HSE06+D3 run on C4H12Br6O4Ta2 in P-1 finished: mean atomic volume = 15.4 Å³/atom [observed: volume 14.38 Å³/atom (100 K, diffraction)]
HSE run on RaAgSF in P4/nmm, ε_[001] = +1.5%, uniaxial finished: mean atomic volume = 22.6 Å³/atom
MACE-MPA-0 (machine-learned potential) run on RhSnTe in P2_1/c, (010) plane strained biaxially by -1.5% finished: mean atomic volume = 22.6 Å³/atom
rev-vdW-DF2 run on Ga8TeSe4S3 in P3m1 finished: mean atomic volume = 24.4 Å³/atom
MACE-MPA-0 (machine-learned potential) run on BaCaSnBiO6 in F-43m, under an applied pressure of 6 GPa finished: mean atomic volume = 14.8 Å³/atom
MACE-MPA-0 (machine-learned potential) run on MgSnCSe in Aem2 finished: mean atomic volume = 20.7 Å³/atom
MACE-MPA-0 (machine-learned potential) run on CoZn3 in I4/mmm finished: mean atomic volume = 13.0 Å³/atom
GGA-PBEsol run on SrAu2Ga2 in P4/nmm, at 3 GPa finished: mean atomic volume = 20.2 Å³/atom
GGA-PBEsol run on beta-WSi2, ε_[0001] = +2%, uniaxial finished: mean atomic volume = 13.5 Å³/atom [observed: unstrained WSi2 (I4/mmm): volume 13.48 Å³/atom (diffraction)]
CHGNet 0.3.0 (machine-learned potential) run on Cs2MoOBr5 in I4mm finished: mean atomic volume = 37.1 Å³/atom
GGA-PBEsol run on TaAu2 in Immm finished: mean atomic volume = 16.8 Å³/atom
PET-OMat-S (machine-learned potential) run on BaRh3Ni2 in P6/mmm finished: mean atomic volume = 17.2 Å³/atom
r²SCAN run on Si7C in Pm, under an applied pressure of 7.5 GPa finished: mean atomic volume = 16.3 Å³/atom
GGA-PBEsol run on CuGaF4 in P-43m, under an applied pressure of 4 GPa finished: mean atomic volume = 13.7 Å³/atom
r²SCAN run on CdMnSe2 in Cm, (001) plane strained biaxially by -0.8% finished: mean atomic volume = 26.8 Å³/atom
r²SCAN+D3(BJ) run on In5GaSe6 in Cm finished: mean atomic volume = 28.7 Å³/atom